Computed values

At the GLLB-SC level, In2GaAlSe4 (space group C2) (+3% biaxial strain in the (001) plane) shows a calculated smallest direct gap of 2.632 eV.
At the GGA-PBEsol level, rhombohedral Ba3Lu4O9 (space group R32) (+2% biaxial strain parallel to (0001)) shows a calculated smallest direct gap of 3.043 eV. Measurements on unstrained Ba3Lu4O9 (R3) find a band gap of 5.64 eV (powder, diffuse reflectance).
At the HSE level, HfSn2S2Se4 (space group P3m1) shows a calculated smallest direct gap of 1.761 eV.
At the GLLB-SC level, wurtzite BeTe (biaxially strained by +1.5% in the (11-20) plane, cell otherwise fixed) shows a calculated smallest direct gap of 3.933 eV. In the lab, unstrained BeTe (F-43m) shows a smallest direct gap of 4.1 eV (298 K).
According to HSE, In3AlAs4 (space group P3m1) has a calculated smallest direct gap of 0.818 eV.
At the DD-RSH-CAM level, In2Te5(I) (space group Cc) shows a calculated smallest direct gap of 1.562 eV.
At the MN15 level, AlB2N3 (space group Imm2) (at 2 GPa) shows a calculated smallest direct gap of 6.498 eV.
According to r2SCAN+D3(BJ), ZrPtS3Te (space group P3m1) (-1% biaxial strain in the (0001) plane) has a calculated smallest direct gap of 0.829 eV.